First-principles data

r²SCAN run on neptunium in P4/nmm, No. 129, (100) slab, film 6.8 angstroms in thickness finished: theoretical Eg = 0.0 eV [experiment: bulk Np (β, P4/nmm): band gap 0 eV (metallic, no gap)]
HSE03 run on ScAsS3 in P21/m, No. 11 finished: theoretical Eg = 1.2 eV
optB88-vdW run on ε-indium monoselenide, isolated sheet, 2-layer finished: theoretical Eg = 1.0 eV [experiment: InSe (P-6m2): optical gap 1.9 eV (film, 2 layers, 300 K, photoluminescence)]
r²SCAN run on TiNb2C2 in C2/c, No. 15, (110) slab, film 13.3 angstroms in thickness finished: theoretical Eg = 0.0 eV
HISS run on In4GaPSb4 in Cm, No. 8, (010) slab, film 4.5 angstroms in thickness finished: theoretical Eg = 1.9 eV
optB88-vdW run on TaRuSi in Pnma, No. 62, (010) slab, film 3.8 angstroms in thickness finished: theoretical Eg = 0.0 eV [experiment: bulk TaRuSi (Ima2): band gap 0 eV (a metal, no gap)]
HISS+SOC run on YScAu2Ga2, film with its surfaces parallel to the (11-20) planes, t ≈ 9 Å, outermost Au atoms replaced with Hg finished: theoretical Eg = 0.0 eV
LDA run on BaAg2GeSe4 in I-42m, No. 121 finished: theoretical Eg = 0.0 eV [experiment: BaAg2GeSe4 (I222): band gap 1.57 eV (298 K, diffuse reflectance)]
GGA-PBEsol run on Ca4Pt2Pd, film with its surfaces parallel to the (0001) planes, thickness ≈ 8 Å, indices referred to the ordered cell, Sr substituted for the outermost Ca finished: theoretical Eg = 0.0 eV
r2SCAN+SOC run on Cu2SnS3 in Imm2 finished: theoretical Eg = 0.0 eV
GGA-PBEsol run on MoCuAl4 in P4/mmm, (101) surface, 13.5 Å film finished: theoretical Eg = 0.0 eV
HSEsol run on FeCoPt in I4mm, No. 107, (110) slab, film 9.5 angstroms in thickness finished: theoretical Eg = 0.0 eV
PBEsol+DMFT run on Fe2Co in P-3m1, No. 164, (10-10) slab, film 3.4 angstroms in thickness finished: theoretical Eg = 0.0 eV
HSE06 run on Mo3CoNi2Si3 in Imm2, No. 44, (010) slab, film 4.0 angstroms in thickness finished: theoretical Eg = 0.0 eV
N12 run on CdSe in P42/mnm finished: theoretical Eg = 0.7 eV [experiment: CdSe (phase not stated): band gap 1.7 eV (bulk macrocrystals)]
HSEsol run on Sn2Ge2S3Se5 in Pm, No. 6, isolated sheet, 1-layer slab finished: theoretical Eg = 1.1 eV
r²SCAN run on CoBr2 in P-3m1, sheet, 1 layer finished: theoretical Eg = 1.5 eV [experiment: CoBr2 (P-3m1): band gap 3.0 eV (film, 1 layer, scanning tunnelling spectroscopy)]
HSE06+D3(BJ) run on MoReS3Te in Pm, sheet, 5 layers finished: theoretical Eg = 0.0 eV
GGA-PBEsol run on Nb2RhCo2 in P4/mbm, No. 127, (100) slab, film 6.7 angstroms in thickness finished: theoretical Eg = 0.0 eV
PBEsol+D3(BJ) run on CuGa2AsSe2 in Cmc21, No. 36, (100) slab, film 11.9 angstroms in thickness finished: theoretical Eg = 0.5 eV
HSE06 run on Sc4RhGa3 in P4/mmm, No. 123, (110) slab, film 11.6 angstroms in thickness finished: theoretical Eg = 0.0 eV
HSE06+D3 run on Mo2Se3Te in P2/m, No. 10, isolated sheet, 2-layer finished: theoretical Eg = 1.5 eV [experiment: Mo2Se3Te (alloy, P63/mmc): optical gap 1.42 eV (1 layer, photoluminescence peak)]
HSE06 run on Hf2ZrTaSi2 in Fmm2, No. 42, (110) slab, film 4.5 angstroms in thickness finished: theoretical Eg = 0.0 eV
r²SCAN run on NbPd, film with its surfaces parallel to the (100) planes, thickness: approx. 9 Å, indexing: ordered cell finished: theoretical Eg = 0.0 eV
HSE06 run on barium azide in P21/m, No. 11, (010) slab, film 4.3 angstroms in thickness finished: theoretical Eg = 4.8 eV
GGA-PBEsol run on CaPtSi in P21/c, No. 14, (010) slab, film 11.5 angstroms in thickness finished: theoretical Eg = 0.0 eV
TPSSh run on Pb3SnTeSSe2 in C2/m, No. 12 finished: theoretical Eg = 0.6 eV
HSE06 run on PtZn3 in I4/mmm, No. 139, (100) slab, film 3.7 angstroms in thickness finished: theoretical Eg = 0.0 eV
DD-RSH-CAM run on PbSb2O6-type calcium metaantimonate finished: theoretical Eg = 6.6 eV [experiment: band gap 5.0 eV (powder, optical)]
r²SCAN run on aluminum, (001) slab, film 6.0 angstroms in thickness finished: theoretical Eg = 0.0 eV [experiment: bulk Al (Fm-3m): band gap 0 eV (a metal, no gap)]
GGA-PBEsol run on W2Ru4IrPt in Amm2 finished: theoretical Eg = 0.0 eV
r²SCAN run on Ir3PtB8 in Fmm2, No. 42 finished: theoretical Eg = 0.0 eV